First-principles data

cubic CoCuAl2 (space group Fm-3m) by DFT-r2SCAN → elastic modulus C44 127.4 GPa, ħω_p (directional average) 6.293 eV, orientation-averaged ρλ product 7.889 10⁻¹⁶ Ω m², isotropic Poisson ratio (VRH) 0.303, longitudinal sound speed in the polycrystalline material 6.612 km/s, isotropic aggregate V_S 3.517 km/s
Rh by DFT-PBEsol (remark: doubtful) → elastic modulus C44 217.9 GPa [experiment: C44 = 184 GPa (fcc, 300 K)]
rhombohedral CsLaS2 (space group R-3m) by PET-OMAD-S (machine-learned potential) → elastic modulus C44 19.93 GPa, isotropic Poisson ratio (VRH) 0.304, longitudinal sound speed in the polycrystalline material 3.738 km/s, isotropic aggregate V_S 1.984 km/s, Debye temperature from elastic constants 209.2 K
trigonal HfTaC (space group P3m1) by PET-MAD-S 1.6 (machine-learned potential) (remark: doubtful: the cell is unstable against strain in DFT) → elastic modulus C44 76.01 GPa, isotropic Poisson ratio (VRH) 0.263, longitudinal sound speed in the polycrystalline material 4.908 km/s, isotropic aggregate V_S 2.782 km/s, Debye temperature from elastic constants 374.9 K
rhombohedral PbGeSeTe (space group R3m) by PET-OMAD-S (machine-learned potential) → elastic modulus C44 28.45 GPa, isotropic Poisson ratio (VRH) 0.264, longitudinal sound speed in the polycrystalline material 3.092 km/s, isotropic aggregate V_S 1.751 km/s, Debye temperature from elastic constants 192.7 K
tetragonal InAl2AsSb2 (space group I-4m2) by PET-OMAD-S+D3(BJ) (machine-learned potential) → elastic modulus C44 30.50 GPa, isotropic Poisson ratio (VRH) 0.321, empirically estimated Vickers hardness 3.501 GPa, longitudinal sound speed in the polycrystalline material 4.241 km/s, isotropic aggregate V_S 2.179 km/s, Debye temperature from elastic constants 240.4 K
WC-type TaC (space group P-6m2) by PET-OMAD-S (machine-learned potential) → elastic modulus C44 96.46 GPa, isotropic Poisson ratio (VRH) 0.295, longitudinal sound speed in the polycrystalline material 5.591 km/s, isotropic aggregate V_S 3.015 km/s, Debye temperature from elastic constants 446.3 K [experiment: TaC (Fm-3m): Poisson's ratio = 0.24 (experiment of Brown et al. 1966), Debye temperature = 616 K (calorimetric, per gram-atom basis, average or preferred value, low-temperature heat capacity)]
tetragonal In2GaAlAs4 (space group P-42m) by PET-OMAD-S (machine-learned potential) → elastic modulus C44 37.50 GPa, isotropic Poisson ratio (VRH) 0.290, empirically estimated Vickers hardness 4.344 GPa, longitudinal sound speed in the polycrystalline material 4.364 km/s, isotropic aggregate V_S 2.373 km/s, Debye temperature from elastic constants 268.0 K